Computed values

Formula	Symmetry	System	Functional	Remark	Calculated VBM–CBM gap [eV]	measured
TiMoGeC3	P3m1	on the lattice of TiMoSiC3	LAK	-	0.00	-
bismuthinite (bismuth sulphide)	-	ε$_{biax}$ = +1.5% in the (100) plane, all other strains zero	sX-LDA	-	1.70	unstrained Bi2S3 (orthorhombic, Pnma): band gap 1.3 eV
orthorhombic ordered Ba$_{0.5}$Ca$_{0.5}$AgSn	Imm2, orthorhombic	(100)-plane biaxial strain: -0.75%	GGA-PBEsol	-	0.00	-
tetragonal Si$_{5}$C	I-4m2, tetragonal	ε$_{biax}$ = +2.25% in the (001) plane, all other strains zero	GGA-PBEsol	-	0.00	-
tetragonal gadolinium nickel borocarbide (GdNi$_{2}$B$_{2}$C)	I4/mmm, tetragonal	-	PBEsol+DMFT	4f levels left out	0.00	-
hexagonal lanthanum gallium oxide (LaGaO$_{3}$)	P6$_{3}$/mmc, hexagonal	-	GAM	-	2.82	LaGaO3 (orthorhombic perovskite, Pnma): band gap 4.4 eV
rhombohedral MgLaPtAu	R3m, rhombohedral	-	HSE06	-	0.00	-
tetragonal Mn$_{4}$Co$_{3}$Ni	P4/mmm, tetragonal	-	GGA-PBEsol	-	0.00	-
wurtzite BeO	P63mc	-2% biaxial strain in the (10-10) plane	DD-RSH-CAM	-	12.26	unstrained BeO (wurtzite, P63mc): band gap 10.5 eV (approximate value)
trigonal CaSn$_{2}$Se$_{3}$	P-3m1, trigonal	-	HSE06	-	0.70	-
monoclinic lead(II) titanate (PbTiO$_{3}$)	P2$_{1}$/m, monoclinic	(100)-plane biaxial strain: -3%	HSE06	-	4.04	-
CsK3H4	I4/mmm	at 3 GPa	r²SCAN	-	2.70	-
zinc-blende mercury(II) selenide	F-43m, cubic	(110)-plane biaxial strain: -1%	HSE06	-	0.00	unstrained HgSe (F-43m): band gap 0.0 eV (zero-gap material)
tetragonal LaEuPo$_{2}$	P4/mmm, tetragonal	[001]–[100] shear strain: +0.75%	PBEsol+SOC	-	0.00	-
orthorhombic ordered Ba$_{0.5}$Sr$_{0.5}$Mg$_{2}$	Imm2, orthorhombic	lattice fixed to that of BaSrAl$_{4}$	HISS	-	0.00	-
orthorhombic MoRuAu	Fmm2, orthorhombic	-	HISS	-	0.00	-
trigonal Th$_{2}$NAsO	P3m1, trigonal	-	HSE06	-	1.52	-
tetragonal LiCuInAlSe$_{4}$	I-4, tetragonal	-	HSE06	-	2.22	-
Sr2Mg4BiSb3	Amm2	-	r²SCAN+rVV10	-	0.54	-
tetragonal ordered Ga$_{0.5}$Al$_{0.5}$N	P4/mmm, tetragonal	-	HSE06	-	2.58	-
TlAsF6	R-3m	-	GW (G0W0@PBEsol)	-	8.66	-
Cr2Ta2C3	C2/m	+1% biaxial strain in the (010) plane	HSE06	-	0.00	-
monoclinic ordered BeSiP$_{0.5}$As$_{1.5}$	C2, monoclinic	-	r²SCAN+D4	-	1.23	-
ScBiV2O8	I-4m2	-	evGW0@PBEsol	-	4.44	-